First-principles data

When Sr2RhPtH6 (space group Fm-3m) is calculated with PBEsol, the V/N is 10.7 Å³ per atom.
When Hg6(AsO4)(BO3) (space group R3) is calculated with r2SCAN, the V/N is 18.1 Å³ per atom.
When RhPd4InSe (space group P4/mmm) is calculated with r2SCAN, the V/N is 16.3 Å³ per atom.
When PbO (space group C2/c) is calculated with r2SCAN+rVV10, the V/N is 19.0 Å³ per atom. Experiment gives PbO (P4/nmm) a volume of 19.88 Å³/atom (300 K, diffraction).
We ran HSE06+D3 on CdAlCl4 (space group P-3) and found that its V/N is 26.8 Å³ per atom.
We ran r2SCAN+D4 on AsTeI (space group P2_1/m) and found that its V/N is 33.4 Å³ per atom.
We ran PBEsol on YRh6Si3B (space group P-6m2) and found that its V/N is 13.6 Å³ per atom.
When CuS (space group P-6m2) is calculated with r2SCAN, the V/N is 16.9 Å³ per atom. When CuS (P63/mmc) is measured, the volume is 17.01 Å³/atom (diffraction).
When LuYTl2 (space group Fm-3m) is calculated with r2SCAN, the V/N is 26.3 Å³ per atom.
We ran r2SCAN on TiRh7 (space group Fm-3m) and found that its V/N is 13.8 Å³ per atom.
When Ti2W3Tc (space group P4/mmm) is calculated with PBEsol, the V/N is 15.2 Å³ per atom.
When Hg3In2Se6 (space group P31m) is calculated with optB86b-vdW, the V/N is 29.5 Å³ per atom.
We ran r2SCAN+rVV10 on ZrTe2I2 (space group C2/m) and found that its V/N is 35.1 Å³ per atom.
When Tl3TaO4 (space group Imm2) is calculated with r2SCAN+rVV10, the V/N is 20.5 Å³ per atom.
We ran r2SCAN+rVV10 on In2PSBr (space group P3m1) and found that its V/N is 27.8 Å³ per atom.
When LiRu2Ir (space group P3m1) is calculated with r2SCAN, the V/N is 13.8 Å³ per atom.